Simulation summary

Compound; Symmetry; System; observed; Method; Remark; Result
NiAuSn; I4/mmm; +0.75% uniaxial deformation along [100]; -; HSE06; -; computed energy gap 0.00 eV
FePdRhGe; F-43m; -; -; PBEsol+DMFT; -; "largest screened d-shell local moment in the paramagnetic phase 2.713 μ_B; maximum short-time (τ = 0) d-shell moment 2.851 μ_B"
WNi6Sn; P4/mmm; -; -; LDA; -; mean density of states in a window of roughly ±0.2 eV centred on EF 0.961 states/eV per atom
V5Pt; C2/m; -; -; PET-MAD-S 1.6 (machine-learned potential); -; lowest zone-centre optic mode frequency (negative when imaginary) 136.8 cm⁻¹
RhNiP; P4/nmm; -; -; PBEsol; -; intrinsic resistivity at 300 K 16.2 micro-ohm cm
V6N2O; P-31m; -; -; PBEsol+DMFT; -; "largest screened d-shell local moment in the paramagnetic phase 0.222 μ_B; maximum short-time (τ = 0) d-shell moment 1.843 μ_B; quasiparticle mass enhancement 1/Z 1.360"
LiYAuTl; F-43m; -; -; PBEsol; -; ΔHf -0.57 eV per atom
Pt3Cu2; R-3m; -; -; HSE06; -; "second-order elastic constant C44 47.90 GPa; Poisson's ratio νH in the Hill approximation 0.339; polycrystalline P-wave velocity 4.357 km/s; speed of sound (shear waves, polycrystal) 2.149 km/s; Debye temperature ΘD from the average sound velocity 297.9 K"
In4AlAs5; I-4; -; -; HSE06; -; ΔHf -0.42 eV per atom
LaNi2Ge2; I4/mmm; -; -; PBEsol; -; atomic volume 16.9 Å^3/atom
Na2HfBr2I4; C2/m; -; -; r²SCAN; -; atomic volume 38.6 Å^3/atom
Ge3P4; P-43m; -; -; PET-OMat-S (machine-learned potential); -; ΔHf 0.03 eV per atom
NiAl2; Immm; -; -; PBEsol; -; "mean density of states in a window of roughly ±0.2 eV centred on EF 0.273 states/eV per atom; ⟨vF⟩ 7.536 10⁵ m/s"
YHf2; R-3m; -; -; PBEsol; -; "lowest zone-centre optic mode frequency (negative when imaginary) 70.18 cm⁻¹; ab-plane electron-phonon resistivity at 300 K 63.98 micro-ohm cm; ρc (phonon-limited, 300 K) 73.59 micro-ohm cm; λ 0.815; electron mean free path at 300 K 2.060 nm"
tetragonal SrC2; -; -3% (001) biaxial strain; -; HSE06; -; out-of-plane strain normal to (001) 0.564 %
CuPt3; Pmmm; -; -; PET-OMAD-S (machine-learned potential); -; "Voigt–Reuss–Hill shear modulus 58.34 GPa; aggregate Young's modulus Y (VRH) 161.9 GPa; Poisson's ratio νH in the Hill approximation 0.387; polycrystalline P-wave velocity 4.093 km/s; speed of sound (shear waves, polycrystal) 1.755 km/s; Debye temperature ΘD from the average sound velocity 243.7 K"
PdIn; Pm-3m; -; -; r²SCAN; -; atomic volume 17.5 Å^3/atom
TiSiC2; R3m; -; -; PET-OMAD-S (machine-learned potential); -; "Voigt–Reuss–Hill shear modulus 69.54 GPa; aggregate Young's modulus Y (VRH) 184.8 GPa; second-order elastic constant C11 318.8 GPa; second-order elastic constant C12 104.5 GPa; second-order elastic constant C13 106.0 GPa; second-order elastic constant C33 346.6 GPa"
Pd3TeSe5; P3m1; -; -; rVV10; -; atomic volume 21.8 Å^3/atom
PtCu2Al; P4/mmm; -; -; MACE-MPA-0 (machine-learned potential); -; bulk modulus B0 168 GPa
CdSc4C2S; P-6m2; on the lattice of MgSc4C2S; -; optPBE-vdW; -; computed energy gap 0.00 eV
VTiTaO6; P42nm; -; -; MACE-MPA-0 (machine-learned potential); -; bulk modulus B0 199 GPa
K2AuCl4; P4/mmm; -; -; PBEsol; -; ΔHf -1.29 eV per atom
AgYO2; P63/mmc; in the KYO2 lattice; -; HSE06; -; computed minimum direct energy gap 2.639 eV
CoAsS; Pca21; -; -; r²SCAN+rVV10; -; ΔHf -0.56 eV per atom
CdGa4P4Se; R3m; -; -; PET-OMAD-S (machine-learned potential); -; ΔHf -0.40 eV per atom
K3RbBeSb2; R3m; -; -; SevenNet-l3i5+D3(BJ) (machine-learned potential); without LO-TO splitting; top zone-centre optical mode 668 cm⁻¹
Mg3WN3; Cmcm; -; -; PBEsol; -; "mean density of states in a window of roughly ±0.4 eV centred on EF 0.094 states/eV per atom; Voigt–Reuss–Hill shear modulus 90.52 GPa; aggregate Young's modulus Y (VRH) 223.8 GPa; Poisson's ratio νH in the Hill approximation 0.236; polycrystalline P-wave velocity 6.508 km/s; speed of sound (shear waves, polycrystal) 3.823 km/s"
2H-CuAlO2; P63/mmc; -3% uniaxial strain along [1-100]; unstrained CuAlO2 (P63/mmc): volume 9.99 Å³/atom (diffraction); PBEsol; -; atomic volume 9.7 Å^3/atom
Cd2Zn2SeTe3; P3m1; -; -; r²SCAN; -; "lattice constant a 4.384 angstrom; lattice constant c 14.56 angstrom; ρ_calc 5.598 g/cm³; mean nearest-neighbour distance 2.657 angstrom"
Al2BAs3; I-4m2; +1.5% biaxial strain parallel to (001), zero out-of-plane strain; -; HSE06; -; computed minimum direct energy gap 1.567 eV
CsRbPdCl4; Pmmm; -; -; LC-ωPBE; without LO-TO splitting; top zone-centre optical mode 339 cm⁻¹